HISS run on MoAs (P4/nmm) finished: electronic DOS in a window of about ±0.2 eV centered on the Fermi energy = 0.360 states/eV per atom, mean Fermi speed = 7.102 10⁵ m/s
DFT-LDA run on B19 TiAu (Pmma), (100) in-plane biaxial strain of -1% finished: electronic DOS in a window of about ±0.2 eV centered on the Fermi energy = 1.207 states/eV per atom, mean Fermi speed = 2.700 10⁵ m/s, DOS spin polarization near EF = 1.90 %, maximum spin magnetic moment on a single atom = 0.091 μB; vs measured: TiAu (Pmma): ordered moment = 0.15 μB (for Ti, at 2 K, by neutron diffraction, on a polycrystal)
DFT (PBEsol) run on Sn6PbSi3 (R3m) finished: electronic DOS in a window of about ±0.2 eV centered on the Fermi energy = 0.181 states/eV per atom
BEEF-vdW run on SnGe2 (P-3m1), +0.5% biaxial strain in the (0001) plane finished: electronic DOS in a window of about ±0.2 eV centered on the Fermi energy = 0.078 states/eV per atom, energy relative to the unstrained structure = 0.357 meV/atom, average in-plane stress (tensile positive) = 0.511 GPa
rVV10 run on HfSnS3Te (P3m1), on the lattice of TiSnS3Te finished: electronic DOS in a window of about ±0.2 eV centered on the Fermi energy = 0.473 states/eV per atom
r2SCAN meta-GGA run on TiMoNi₂Zn₂ (P-3m1) finished: electronic DOS in a window of about ±0.2 eV centered on the Fermi energy = 0.371 states/eV per atom, ħω_p (directional average) = 3.053 eV, ωp (basal plane) = 3.007 eV, intraband plasma energy for polarisation parallel to the c axis = 3.144 eV, mean ρ0 × λ over crystal directions = 19.92 10⁻¹⁶ Ω m², (ρλ)_ab = 20.04 10⁻¹⁶ Ω m²
r2SCAN+rVV10 run on In₂AlP₃ (P-3m1) finished: electronic DOS in a window of about ±0.2 eV centered on the Fermi energy = 0.437 states/eV per atom
DFT-LDA run on PtAu₂Zn₃ (P4/mmm) finished: electronic DOS in a window of about ±0.2 eV centered on the Fermi energy = 0.299 states/eV per atom
WC run on NbPd₂ (I4/mmm) finished: electronic DOS in a window of about ±0.2 eV centered on the Fermi energy = 0.726 states/eV per atom, mean Fermi speed = 3.201 10⁵ m/s
DFT (PBEsol) run on PbGe₉ (Cm) finished: electronic DOS in a window of about ±0.2 eV centered on the Fermi energy = 0.070 states/eV per atom, Hill-averaged shear modulus GH = 37.90 GPa, Hill-averaged Young's modulus = 93.91 GPa, νH = 0.239, speed of sound (longitudinal, polycrystalline) = 4.344 km s⁻¹, transverse elastic wave velocity in the polycrystal = 2.544 km s⁻¹
r2SCAN meta-GGA run on YTiGe (P4/nmm), fixed YZrGe cell finished: electronic DOS in a window of about ±0.2 eV centered on the Fermi energy = 0.960 states/eV per atom
PBEsol+SOC run on MnGeN₂ (P6₃/mmc) finished: electronic DOS in a window of about ±0.2 eV centered on the Fermi energy = 0.468 states/eV per atom, maximum spin magnetic moment on a single atom = 2.337 μB, maximum absolute local orbital moment = 0.014 μB; vs measured: MnGeN2 (phase not stated): ordered moment = 4.8 μB (for Mn, 4.2 K)